rigid-ion Morse (force field) gives ordered Ba$_{0.5}$Sr$_{0.5}$O in Imma (P-1-type ordering) a mean atomic volume of 18.9 Å³ per atom.

PET-OMat-S (machine-learned potential) predicts that MgCoO2 in Pmmm (-1% biaxial strain in the (100) plane) has a strain-induced change in total energy of 1.985 meV atom⁻¹ and an average in-plane stress (σ$_{xx}$ + σ$_{yy}$)/2 (tensile > 0) of -3.268 GPa.

PET-MAD-S 1.6 (machine-learned potential) gives ordered Cd$_{0.5}$Zn$_{0.5}$S$_{0.5}$Se$_{0.5}$ in Pmm2 a Voigt–Reuss–Hill shear modulus of 22.53 GPa, a Young's modulus (Voigt–Reuss–Hill average) of 60.09 GPa, a Poisson's ratio (Voigt–Reuss–Hill average) of 0.334, a v$_{L}$ (polycrystal) of 4.243 km s⁻¹, a v$_{t}$ (polycrystal) of 2.120 km s⁻¹ and a θ$_{D}$ from elastic constants of 245.8 K.

PBEsol gives ordered Hg$_{0.125}$Cd$_{0.875}$S$_{0.75}$Te$_{0.25}$ in P3m1 (ε$_{biax}$ = +2% in the (0001) plane) a calculated electronic band gap of 0.00 eV.

PET-MAD-S 1.6 (machine-learned potential) gives PbSn$_{2}$In$_{3}$La$_{2}$ in Pmmm a mean atomic volume of 27.2 Å³ per atom.

mBJ predicts that AlGa$_{3}$In$_{2}$As$_{6}$ in P1 (ε$_{biax}$ = -1.2% in the (001) plane) has a calculated electronic band gap of 1.21 eV.

PBE gives Co3Ni2Si10 in C2/m (+2% uniaxial strain along [010]) a maximum distance from Si to its first-shell neighbors of 2.729 Å and a mean strain normal to the load axis of -0.558 %.

PBEsol gives Sn$_{4}$Cu$_{3}$Au in P2/m a near-Fermi-level density of states (DOS, window half-width ≈ 0.2 eV) of 0.321 states/eV per atom.

PBE0 predicts that rock-salt SrSe in Fm-3m (+2.4% uniaxial strain along [001], other dimensions held) has a calculated electronic band gap of 4.18 eV. When unstrained SrSe (NaCl structure, Fm-3m) is measured, the band gap is 3.81 eV (2 K, indirect, X-Gamma).

MACE-MPA-0 (machine-learned potential) gives SnAl$_{2}$SrO$_{6}$ in R3 a Voigt–Reuss–Hill shear modulus of 80.08 GPa, a Young's modulus (Voigt–Reuss–Hill average) of 204.6 GPa, a single-crystal elastic constant C11 of 314.6 GPa, a single-crystal elastic constant C12 of 120.4 GPa, a single-crystal elastic constant C13 of 63.60 GPa and a single-crystal elastic constant C33 of 269.4 GPa.

PBEsol predicts that ordered Sc$_{0.5}$Ga$_{0.5}$N in Fd-3m has a ΔH$_{f}$ of -1.10 eV/atom.

r2SCAN predicts that HfZrO4 in I-4m2 has a static relative permittivity of 13.9. Measurements on Hf0.5Zr0.5O2 (orthorhombic Pca2_1 (ferroelectric), Pca21) find a static permittivity of 32 (film, 10 nm, 300 K, capacitance-electric field measurement).

SCAN predicts that MoTaS$_{2}$Te$_{2}$ in P-6m2 has a near-Fermi-level density of states (DOS, window half-width ≈ 0.2 eV) of 0.690 states/eV per atom.

WC predicts that Bh PtCo (external pressure of 4 GPa) has a near-Fermi-level density of states (DOS, window half-width ≈ 0.2 eV) of 0.966 states/eV per atom, an average band velocity magnitude at E$_{F}$ of 3.744 10⁵ m/s, a spin polarization ratio near the Fermi energy of -62.83 % and a max. atomic spin moment m$_{s}$ of 1.904 μ_B. When PtCo (P4/mmm) is measured, the ordered moment is 1.7 μB (for Co, on a powder).

LDA predicts that Ni$_{3}$Pt$_{4}$Co in P4mm (remark: doubtful: it includes the strain energy of another functional's geometry) has a ΔH$_{f}$ of -0.02 eV/atom.

PBEsol predicts that Ga2AlBi3 in P-3m1 has a ΔH$_{f}$ of 0.13 eV/atom.

PBE gives FePtAuNi in Pmmm (remark: not the ground state) a magnetic moment per atom of 1.06 μB/atom.

r2SCAN predicts that ZrO2 in Pbcn has a mean atomic volume of 12.5 Å³ per atom. In experiments on ZrO2 (P21/c), the volume is 11.73 Å³/atom (298 K, diffraction).

MACE-MPA-0 (machine-learned potential) predicts that cubic SnMg$_{2}$ has a softest optical mode frequency at q = 0 (negative if unstable) of 190.2 cm-1.

HSE03 gives wolframite InTaO4 in P2/c a calculated minimum vertical band gap of 5.068 eV.

LDA predicts that Cd$_{2}$SrP$_{2}$ in P-3m1 (remark: without LO-TO splitting) has an ω$_{max}$(Γ) of 269 cm-1.

r2SCAN+rVV10 gives 1T-SnSe2 in P-3m1 a single-crystal elastic constant C33 of 27.53 GPa, a single-crystal elastic constant C44 of 8.99 GPa and a Poisson's ratio (Voigt–Reuss–Hill average) of 0.247.

PET-MAD-S 1.6 (machine-learned potential) predicts that GaMgLi$_{2}$ in P6$_{3}$/mmc has a softest optical mode frequency at q = 0 (negative if unstable) of 57.55 cm-1.

HSE03 gives cubic TiSrO$_{3}$ in Pm-3m (external pressure of 8 GPa) a calculated electronic band gap of 3.03 eV. In experiments on TiSrO3 (Pm-3m) at ambient pressure, the band gap is 3.2 eV (bulk).